First-principles data

Sr2GeS4 [P21/m] by r2SCAN → crystallographic density D$_x$ 3.52 g/cm³, energy relative to competing phases -43 meV atom⁻¹, cohesive energy per atom 4.39 eV/atom; vs lab value: density 3.51 g/cm³ (monoclinic)
Ca$_2$Sn$_3$O$_8$ [C2/m, monoclinic] by derived from the RPA on the volume (on r2SCAN's orbitals) → density (RPA) 5.221 g/cm³
ScSn$_2$ [I4$_1$/amd, tetragonal] by r2SCAN → shear modulus 39 GPa, Young modulus 98 GPa
Li$_4$Ca(BO$_3$)$_2$ [Pnnm, orthorhombic] by HSE06 → magnetization M 0.00 μB per atom
selenium [R$\bar{3}$, rhombohedral] by diffusion Monte Carlo on cohesion (with LDA's fixed nodes, against r2SCAN+rVV10) → DMC correction to the cohesive energy -0.22 eV/atom
YFe$_2$Al (01$\bar{1}$2) surface [R$\bar{3}$m, rhombohedral] by r2SCAN → specific surface energy 1.59 J m⁻²
Ta$_5$B$_6$ [Cmmm, orthorhombic] by r2SCAN → shear modulus 228 GPa, Young modulus 548 GPa
ordered SrSe$_{0.25}$S$_{0.75}$ (31$\bar{1}$) surface [C2/m, monoclinic] by r2SCAN → specific surface energy 0.44 J m⁻²
Zr$_4$MoC$_5$ [R$\bar{3}$m, rhombohedral] by r2SCAN → shear modulus 178.9 GPa, Young modulus 434 GPa
La$_{12}$Ni$_6$Te (110) surface [Im$\bar{3}$, cubic], alternate slab termination, spin-restricted by r2SCAN (remark: perhaps lowered by a distortion) → specific surface energy 0.69 J m⁻²
zinc rhodium oxide [Fd$\bar{3}$m, cubic] by r2SCAN → computed E$_g$ 1.38 eV; vs lab value: band gap 2.1 eV (normal spinel, approximate value, ligand-field gap)
Ti3Si2 [P4/mbm] by r2SCAN → crystallographic density D$_x$ 4.38 g/cm³, energy relative to competing phases 13 meV atom⁻¹, cohesive energy per atom 5.46 eV/atom, electronic density of states at the Fermi level N(E$_F$) 0.75 per eV per atom
ErMn$_2$Ge$_2$ (112) surface [I4/mmm, tetragonal] by r2SCAN → specific surface energy 1.26 J m⁻²
Re₂SeS₃ [P-1, No. 2] by r2SCAN → magnetization M 0.00 μB per atom
ordered Hg$_{0.5}$Cd$_{0.5}$Se$_{0.5}$S$_{0.5}$ [R3m, rhombohedral] by r2SCAN+rVV10 → crystallographic density D$_x$ 6.53 g/cm³, energy relative to competing phases 54 meV atom⁻¹, cohesive energy per atom 2.43 eV/atom
Mg$_3$RuO$_6$ [R$\bar{3}$, rhombohedral] by r2SCAN → volume 10.7 Å3/atom
AgSn$_4$Se$_8$ [R$\bar{3}$m, rhombohedral] by r2SCAN+rVV10 → crystallographic density D$_x$ 5.95 g/cm³, energy relative to competing phases 2 meV atom⁻¹, cohesive energy per atom 3.36 eV/atom, electronic density of states at the Fermi level N(E$_F$) 0.16 per eV per atom
spinel cobalt gallate, double counting: following, bands: pbesol, kelvin: 600 by PBEsol+DMFT at 600 K with no U on the anions → magnetic-ion contribution to the states at the poorer edge of the DMFT gap (0 if there is no gap or a wide band sets it) 0.00 %
NiO₆TeTi [No. 102] by derived from the RPA on the spins' coupling (on r2SCAN+U's orbitals) (remark: too small to rank the orders) → RPA energy of the ferromagnetic state relative to the most stable antiparallel order 4 meV per magnetic atom
monoclinic cobalt metagermanate by r2SCAN → magnetization M 0.00 μB per atom
CaMn3Ti4O12 [Im-3], (110) surface by r2SCAN → specific surface energy 1.20 J m⁻²
Ni$_5$Ir [C2/m, monoclinic] by r2SCAN → computed E$_g$ 0.00 eV
Ta$_2$Ga$_5$ [P4/mbm, tetragonal] by r2SCAN → magnetization M 0.00 μB per atom
CaVSiO$_5$ [P2$_1$/c, monoclinic] by HSE06 → magnetization M 0.00 μB per atom
rock-salt YBi [Fm-3m] by r2SCAN+D4 → volume 31.3 Å3/atom
tetragonal ruthenium sesquisilicide by HSE06 → volume 13.5 Å3/atom; vs lab value: volume 13.47 Å³/atom (diffraction)
Ir$_3$Ge [I4/mcm, tetragonal] by r2SCAN → heat of formation -0.10 eV/atom
NaPtPb$_2$ (170) surface [Cmcm, orthorhombic] by r2SCAN → specific surface energy 0.42 J m⁻²
Rb2K2OBr2 [I4/mmm] by r2SCAN+rVV10 → volume 32.2 Å3/atom
cubic scandia [Ia$\bar{3}$, cubic] by HSE06 → computed minimum direct band gap 5.69 eV; vs lab value: band gap 6.0 eV (approximate)
Nb3Zn3N [Fd-3m] by r2SCAN → shear modulus 110 GPa, Young modulus 275 GPa
LaTi2Ir2 [I4/mmm] by r2SCAN → heat of formation -0.88 eV/atom